r2SCAN+D3(BJ) run on Pd2S3 in R-3m, at a pressure of 4.5 GPa finished: cell length a = 3.537 angstrom, unit-cell parameter c = 44.74 angstrom, theoretical density = 6.353 g/cm³, mean nearest-neighbor separation = 2.344 angstrom, mean first-shell distance at the Pd site = 2.350 angstrom
PBEsol run on Cu2In in C2/m finished: cell length a = 9.878 angstrom, unit cell dimension b = 3.019 angstrom, unit-cell parameter c = 6.361 angstrom, theoretical density = 9.072 g/cm³, mean nearest-neighbor separation = 2.555 angstrom, β (conventional cell) = 111.0 °
r2SCAN run on InN2Zr in P4/mmm finished: cell length a = 3.273 angstrom, unit-cell parameter c = 4.731 angstrom, theoretical density = 7.667 g/cm³, mean nearest-neighbor separation = 2.315 angstrom
r2SCAN run on rhombohedral silver bismuth selenide in R-3m finished: cell length a = 4.170 angstrom, unit-cell parameter c = 19.80 angstrom, theoretical density = 7.935 g/cm³, mean nearest-neighbor separation = 2.897 angstrom; vs experimental value: a = 4.165, c = 19.793 Å (diffraction); AgBiSe2 (P-3m1): density = 7.95 g/cm³ (300 K, X-ray density)